First-principles data

HfPt4Se9Te [P3m1], +2.4% biaxial strain in the (0001) plane
functional: rVV10
volume: 23.5 Å3/atom

La4Cu3Ge [Pmm2], +0.8% biaxial strain in the (001) plane
functional: r²SCAN
volume: 25.5 Å3/atom

tetragonal ordered Sn0.75Ge0.25O2 [#115], at 10 GPa
functional: r²SCAN
volume: 12.2 Å3/atom

trigonal InB3P2As2 [#156]
functional: rev-vdW-DF2
volume: 15.9 Å3/atom

trigonal CsScW2O8 [#164]
functional: GGA-PBEsol
volume: 19.8 Å3/atom

orthorhombic MgScZr2 [#25]
functional: GGA-PBEsol
volume: 22.4 Å3/atom

tetragonal Ge2W [#139]
functional: HSE06
volume: 14.9 Å3/atom

InTe-II
functional: HSE06
volume: 30.1 Å3/atom
experiment: volume 29.22 Å³/atom (diffraction)

Ga5PAsSb3 [R3m], +1.5% uniaxial strain along [11-20]
functional: PBE0
volume: 26.1 Å3/atom

hexagonal SrPtAs [#194]
functional: GGA-PBEsol
volume: 23.1 Å3/atom

trigonal In2Ga2STe3 [#156]
functional: BEEF-vdW
volume: 34.1 Å3/atom

rhombohedral ordered Sn0.25Ge0.75 [#160], +1% biaxial strain in the (0001) plane
functional: GFN1-xTB (tight binding)
volume: 26.5 Å3/atom

D022 TaAl3, -0.5% biaxial strain in the (100) plane
functional: GGA-PBEsol
volume: 15.5 Å3/atom
experiment: unstrained TaAl3 (I4/mmm): volume 15.75 Å³/atom (293 K, diffraction)

cubic MgTiRhIn [#216]
functional: GGA-PBEsol
volume: 16.4 Å3/atom

tetragonal CaCu3Ge [#99]
functional: r²SCAN
volume: 16.9 Å3/atom

Na4SrP2 [R-3m]
functional: HSE06
volume: 23.8 Å3/atom